Ba3Bi2TeO9 (P-3c1, no. 165) / PBE0 / calculated least direct gap: 3.95 eV
Ga4SnSe7 (Pc, no. 7) / HSE / calculated least direct gap: 2.66 eV; vs measured: band gap = 2.55 eV (monoclinic, single crystal)
Cs2Ag2TiS4 (P4_2/mcm, no. 132) / HSEsol / calculated least direct gap: 2.90 eV
Tl2Hg3Se4 (C2/c, no. 15), structure from r2SCAN with the rVV10 vdW correction / HISS / calculated least direct gap: 2.25 eV; vs measured: optical gap = 1.57 eV (at an unstated temperature)
TbN (Fm-3m, no. 225) / r²SCAN (remark: 4f levels left out) / calculated least direct gap: 0.63 eV
Cs2AgVS4 (Fddd), on the r2SCAN+rVV10 structure / G0W0@r2SCAN, plus r2SCAN's shift by spin-orbit coupling / calculated least direct gap: 3.04 eV
perite (PbBiO2Cl), single point on the r2SCAN geometry / G0W0@r2SCAN / calculated least direct gap: 3.52 eV; vs measured: optical gap = 2.45 eV (at an unstated temperature, by diffuse reflectance, on a powder)
Ruddlesden-Popper Ba3Zr2S7 (P4_2/mnm, no. 136), structure from r2SCAN with the rVV10 vdW correction / r2SCANh / calculated least direct gap: 1.71 eV; vs measured: band gap = 1.28 eV (single crystal, 295 K, photoluminescence peak)
kesterite Cu2ZnGeS4 (I-4, no. 82), single point on the r2SCAN geometry / HSE06 with spin-orbit coupling / calculated least direct gap: 1.90 eV; vs measured: band gap = 2.11 eV (10 K, optical transmission)
ZnWO4 (P2/c) / B3LYP / calculated least direct gap: 4.76 eV
rock-salt TmTe (Fm-3m, no. 225), 4f in valence / HSE / calculated least direct gap: 0.81 eV; vs measured: band gap = 0.35 eV (optical)
Ba3ThSe7 (Imm2, no. 44) / optB86b-vdW / calculated least direct gap: 0.77 eV
1T-ZrS2 / LAK / calculated least direct gap: 2.00 eV
Bi3(TeO6)(BO3) (P6_3, no. 173) / GGA-PBEsol / calculated least direct gap: 2.88 eV
LiGdF4 (I4_1/a, no. 88) / r2SCANh / calculated least direct gap: 9.00 eV
PbVO3Cl (Pnma), on the r2SCAN+rVV10 structure / PBE0 / calculated least direct gap: 4.04 eV; vs measured: band gap = 2.25 eV (powder, diffuse reflectance)
CuFeSe2 (P-42m, no. 111) / revTPSS / calculated least direct gap: 0.52 eV
BiCuOSe (P4/nmm) / HSE06, corrected for spin-orbit coupling / calculated least direct gap: 0.77 eV
α-InCl / HSEsol / calculated least direct gap: 2.57 eV
NaLuS2 (R-3m), on the r2SCAN structure / r2SCANh / calculated least direct gap: 4.33 eV
thenardite-type Cd2SiO4 / HSE / calculated least direct gap: 3.32 eV
SrCd2Sb2 (P-3m1, no. 164), structure from r2SCAN with the rVV10 vdW correction / B3LYP / calculated least direct gap: 0.92 eV
7M-Ca2Ta2O7 / r²SCAN / calculated least direct gap: 3.97 eV
Cs3As (P6_3cm, no. 185) / B3LYP / calculated least direct gap: 0.74 eV